First-principles data

Co₂ZrSi₂ (space group I4/mmm), point defect Sc(Co), substituted fraction x = 1/10 by r²SCAN -> length of lattice vector a 3.757 Å, unit-cell parameter c 9.809 Å, doped-site bond distance d_avg, averaged over the 4 nearest neighbours 2.467 Å, volume change per atom 4.265 %
In₃GaN₄ (space group I-42m) by LDA -> atomic volume 14 Å³/atom
Ni3Cu5In4 (space group P-3m1), (10-10) surface, 11.1 Å film by r2SCAN+rVV10 -> vacuum work function 4.5 eV
ZnInGa (space group P4/nmm) by r2SCAN+D3(BJ)-ATM -> density of electronic states g(E) within roughly 0.4 eV on either side of the Fermi level 0.373 states/eV per atom
SnGe₃Si (space group Cm), point defect Ga(Ge) (site 4 of 6), substituted fraction x = 1/18 by LDA (remark: doubtful) -> energy of substitution 0.0 eV
Sc₃PdGa₅ (space group P31m), point defect Gaᵢ[0], 27 atoms/cell by GGA-PBEsol -> density of electronic states g(E) within roughly 0.4 eV on either side of the Fermi level 0.385 states/eV per atom
Ag₂AsSe₃(010) (space group Imm2), film thickness 18.0 Å by r²SCAN -> computed electronic band gap 0.0 eV
CaRuSn(100) (space group P4/nmm), film thickness 9.0 Å by HISS -> vacuum work function 3.6 eV
Y₃GaS₆ (space group Cmc2₁), point defect Pb(Ga), substituted fraction x = 1/4 by DD-r2SCANH -> computed maximum bandgap in the neighbourhood of the Fermi energy 1.353 eV, computed electronic gap between occupied and empty levels 1.181 eV, total spin moment per cell 1 μB, largest local magnetic moment (spin contribution) 0.280 μB; vs experiment: undoped Y3GaS6 (Cmc21): band gap 2.88 eV (powder, optical absorption edge)
SrO2 (space group Cmcm), Rb substituting for Sr, 1 in 12 by mBEEF -> total spin moment per cell 1 μB, largest local magnetic moment (spin contribution) 0.248 μB
Pd₂₀Ag₃Au (space group I4/mmm) by HSE -> density of electronic states g(E) within roughly 0.4 eV on either side of the Fermi level 0.934 states/eV per atom
Zr₄NbC₄ (space group I4/m) by r²SCAN -> density of electronic states g(E) within roughly 0.2 eV on either side of the Fermi level 0.468 states/eV per atom
BiSb2GaSe6, Zn substituting for Ga in a sheet, 1 in 4 by r²SCAN -> computed maximum bandgap in the neighbourhood of the Fermi energy 0.863 eV, computed electronic gap between occupied and empty levels 0.000 eV
Cs₃AuO (space group P6₃/mmc), point defect V(Cs)[0], 30 atoms/cell by GGA-PBEsol -> total spin moment per cell 0.999 μB, largest local magnetic moment (spin contribution) 0.200 μB
La₂NiTiO₆(11-20) (space group R-3), film thickness 11.1 Å by r²SCAN (remark: not the ground state) -> electron affinity χ 3.4 eV
Y₄Ni₄Ga (space group C2/m) by mBEEF (remark: doubtful: it includes the strain energy of another functional's geometry) -> formation energy -0.5 eV/atom
Tl₂HgGeTe₄(100) (space group I-42m), film thickness 8.3 Å by N12 -> E_vac − E_VBM 4.9 eV
NaIBr3 (space group P-1), (100) surface, 11.1 Å film by HSE -> computed lowest direct bandgap 2.407 eV
Ca₂Pt₃PdAl₄ (space group P-4m2), point defect V(Pt)[0] (4-fold site), 40 atoms/cell by r2SCAN+D3(BJ) -> density of electronic states g(E) within roughly 0.4 eV on either side of the Fermi level 0.434 states/eV per atom
Bi₄S₂TeSeCl₄ (space group Cm) by rev-vdW-DF2 -> electron effective mass m* 0.55 mₑ
ScRu2RhGa4 (space group R-3m) by GGA-PBEsol -> density of electronic states g(E) within roughly 0.4 eV on either side of the Fermi level 0.365 states/eV per atom
Zr₂PdSe₆(001) (space group C2/m), film thickness 10.1 Å by HSE -> computed electronic band gap 0.0 eV
CaYCuTe₃(010) (space group P2₁/m), film thickness 6.3 Å by BLYP -> E_vac − E_VBM 3.7 eV
Si₄C₃Ge (space group Pmm2), point defect P(C) (site 2 of 2), substituted fraction x = 1/12 by r²SCAN -> energy of substitution 0.8 eV
TiPt₃(100) (space group I4/mmm), film thickness 5.8 Å by MEAM (force field) -> surface energy per unit area 2.8 J/m^2
RbNiInCl₆(11-20) (space group P312), film thickness 9.5 Å by r²SCAN -> computed electronic band gap 2.0 eV
CsSrCl3 (space group P4/mbm) by HSE -> formation energy -2.4 eV/atom
Ir₂CoPt(11-20) (space group R3m), film thickness 5.4 Å by HSE (remark: doubtful) -> vacuum work function 5.0 eV
LiSr₃Be₃B₃O₉F₄ (space group R3m), point defect S(F) (3-fold site), substituted fraction x = 1/8 by r²SCAN -> length of lattice vector a 10.43 Å, unit-cell parameter c 8.559 Å, doped-site bond distance d_avg, averaged over the 3 nearest neighbours 2.148 Å, volume change per atom 2.336 %
BeCdSe₂ (space group P-4m2), point defect Beᵢ[0], 32 atoms/cell by HSE03 -> computed maximum bandgap in the neighbourhood of the Fermi energy 1.329 eV, computed electronic gap between occupied and empty levels 1.329 eV
ZrTiSi₂O₈ (space group I-4m2) by LAK -> onset of the high-absorption region (α ≥ 10/μm) 3.517 eV, reflectance at 589 nm 13.77 %, real part of the complex refractive index at 589 nm 2.180, optical extinction coefficient at a wavelength of 589 nm 0.000, real part of the complex refractive index at 193 nm 2.110, optical extinction coefficient at a wavelength of 193 nm 0.766
Hf2PSe (space group R3m) by PET-OMat-S (machine-learned potential) -> bulk modulus B 111 GPa